Within GW (G0W0@r2SCAN), BeCa2N2 in I4/mmm, tetragonal (start: r²SCAN) is found to have a calculated band gap of 2.40 eV. CrO3Si in Pmma, orthorhombic was studied in r2SCAN+U, where its calculated band gap equals 2.93 eV. AlMgO4Sc in R3m, rhombohedral was studied in r²SCAN, where its calculated band gap equals 5.06 eV. cubic cesium antimonide was studied in r²SCAN, where its calculated band gap equals 1.27 eV. Measurements on Cs3Sb (Fm-3m) find a band gap of 1.6 eV (DO3). PbS2Sn in Pmn2_1, orthorhombic was studied in HSE06, where its calculated band gap equals 1.58 eV. When PbS2Sn (Pnma) is measured, the optical gap is 1.05 eV. nickel trifluoride in R-3, rhombohedral was studied in HSE06, where its calculated band gap equals 2.67 eV. potassium metatitanate in Cmcm, orthorhombic was studied in HSE06, where its calculated band gap equals 5.19 eV. Ca2MnO6Tc in C2/m, monoclinic was studied in r²SCAN, where its calculated band gap equals 0.27 eV. BiHf2O8Ta in P1, triclinic was studied in HSE06, where its calculated band gap equals 4.16 eV. sodium tetrathiotantalate in P-43m, cubic was studied in r2SCAN+rVV10, where its calculated band gap equals 3.59 eV. NaBiP2S6 in R3 was studied in r2SCAN+rVV10, where its calculated band gap equals 2.21 eV. CH3PCl3 in Cm, monoclinic was studied in r2SCAN+D4, where its calculated band gap equals 3.66 eV. Within r²SCAN, α-silver orthovanadate is found to have a calculated band gap of 1.17 eV. La2PtSi2 in Cmcm, orthorhombic was studied in r²SCAN, where its calculated band gap equals 0.00 eV. BCsO6Si2 in Pm, monoclinic was studied in HSE06, where its calculated band gap equals 6.34 eV. BaRh3O6 in C2/m was studied in r2SCAN+rVV10, where its calculated band gap equals 0.00 eV. Within r2SCAN+rVV10, AgI2O6 in P2_1, monoclinic is found to have a calculated band gap of 0.69 eV. BiRhSc in P-62c, hexagonal was studied in r²SCAN, where its calculated band gap equals 0.00 eV. Within r2SCAN+rVV10, CuMgNi3O5 in C2/m, monoclinic is found to have a calculated band gap of 1.02 eV. IrP3Si3 in Cm, monoclinic was studied in DD-r2SCANH with spin-orbit coupling, where its calculated band gap equals 1.82 eV. Measurements on it find a smallest direct gap of 1.8 eV (powder, diffuse reflectance). K2P2Pt in Cmcm, orthorhombic was studied in HSE06, where its calculated band gap equals 0.00 eV. potassium phosphide in P-3c1, trigonal was studied in DD-r2SCANH, where its calculated band gap equals 1.29 eV. Cs2F6Pb in P-3m1, trigonal was studied in DD-r2SCANH with spin-orbit coupling, where its calculated band gap equals 8.96 eV. Within r2SCAN+U, Cr3K2O8Sb in C2/m, monoclinic is found to have a calculated band gap of 2.57 eV.